Calculated properties

formula	symmetry	system	measured	theory	remark	result
C2As2F12N2Te4	P2_1/c	at a pressure of 8 GPa	-	r²SCAN+D3(BJ)	-	lattice parameter along the a axis 5.568 Å; unit cell dimension b 9.696 Å; cell parameter along the c axis 12.47 Å; ρ 4.895 g cm⁻³; mean nearest-neighbour distance 1.790 Å; shortest C–neighbor distance in the first coordination shell 1.155 Å
CrFe3Te4	P-43m	-	-	LDA	doubtful: it includes the strain energy of another functional's geometry	formation energy from the elements 0.34 eV per atom
BeHg2ZnTe4	R3m	-	-	HSE	-	computed direct band gap 1.039 eV
Xe (xenon)	Fm-3m	at a pressure of 8 GPa	Xe (solid, Fm-3m) at ambient pressure: band gap = 9.27 eV	LDA	-	computed direct band gap 6.304 eV
LuCuBi2	P4/nmm	-	-	SG4	-	formation energy from the elements -0.37 eV per atom
InAl3As3P	Amm2	strained +3% in shear between [100] and [001]	-	r²SCAN	-	computed direct band gap 1.470 eV
Cu2ZnGeTe3Se	P1	P1 atomic arrangement with 42% mixed pairs	-	SevenNet-l3i5 (machine-learned potential)	-	formation energy from the elements -0.24 eV per atom
Ti3ZrC3	Cmcm	-	-	LDA	-	computed electronic band gap 0.00 eV
NaAg3C4N4S4	P1	-	-	HSE	-	computed electronic band gap 3.92 eV
HgZnSe2	Cm	+1.5% uniaxial deformation along [11-20], cell otherwise fixed	-	r²SCAN	-	strain energy Es 1.417 meV/atom; uniaxial stress (tension positive) 1.234 GPa
LuWN3	C2/m	-	-	MACE-MPA-0 (machine-learned potential)	doubtful: it relaxed to a cell whose proportions differ from the given one's by over 8%	lowest q = 0 optical phonon frequency ν_opt (minus sign if imaginary) 55.90 cm-1
GeSiO3	P2/c	-	-	SCAN+rVV10	doubtful: the cell isn't fully relaxed	mh* (harmonic average over directions) 3.744 m₀
Cd3ZnS3Te	P3m1	at a pressure of 4 GPa	-	r²SCAN0	-	computed electronic band gap 1.62 eV
MgHgGe2P4	I-4	+2.4% uniaxial strain parallel to [001]	-	GGA-PBEsol	-	electron effective mass 0.09 m₀
LuV2O6	C2/m	-	-	SevenNet-0 (machine-learned potential)	doubtful: it relaxed to a cell whose proportions differ from the given one's by over 8%	lowest q = 0 optical phonon frequency ν_opt (minus sign if imaginary) -144.2 cm-1
MgS (magnesium sulphide)	F-43m	-	MgS (Fm-3m): volume = 17.61 Å³/atom (diffraction)	r²SCAN+D4	-	volume 22.5 A^3/atom
Ga2Se2Te	I4_1md	+1% (100) biaxial strain, out-of-plane dimension fixed	-	HSE	-	electron effective mass 0.19 m₀
Zr9Pd11	I4/m	-	-	rSCAN	-	density of electronic states g(E) within roughly 0.4 eV on either side of the Fermi level 0.795 states/eV per atom
FeCo4In5	P4/mmm	+1.6% uniaxial strain parallel to [110]	-	optPBE-vdW	-	density of electronic states g(E) within roughly 0.2 eV on either side of the Fermi level 0.796 states/eV per atom; spin polarization around the Fermi energy -9.83 %; largest local magnetic moment (spin contribution) 2.156 μ_B
Rh4Zn3Sb	I4/mmm	-	-	HSE	doubtful: it includes the strain energy of another functional's geometry	formation energy from the elements -0.68 eV per atom
MnNi5Ga6	Immm	-2% biaxial strain in the (001) plane	-	HSE	not the ground state; doubtful: it relaxed to a cell whose proportions differ from the given one's by over 8%	density of electronic states g(E) within roughly 0.4 eV on either side of the Fermi level 0.268 states/eV per atom; spin polarization around the Fermi energy -10.61 %; largest local magnetic moment (spin contribution) 4.031 μ_B; strain energy Es 6.980 meV/atom; ⟨σ∥⟩ (tension positive) -4.612 GPa
CsVN2	Fd-3m	-0.5% uniaxial strain parallel to [110]	-	HSE	-	ρ 4.968 g cm⁻³; mean nearest-neighbour distance 2.198 Å; shortest N–neighbor distance in the first coordination shell 1.790 Å; longest center-to-vertex distance in the N coordination polyhedron 1.793 Å; average transverse strain 0.151 %
VS2H	R3m	-	-	LDA	-	mh* (harmonic average over directions) 2.208 m₀; Hill shear modulus 42.47 GPa; VRH Young's modulus 103.4 GPa; elastic constant C11 249.6 GPa; elastic constant C12 74.21 GPa
Hf6PbAs2	P3	on the lattice of Hf6GeAs2	-	HSE	-	computed electronic band gap 0.00 eV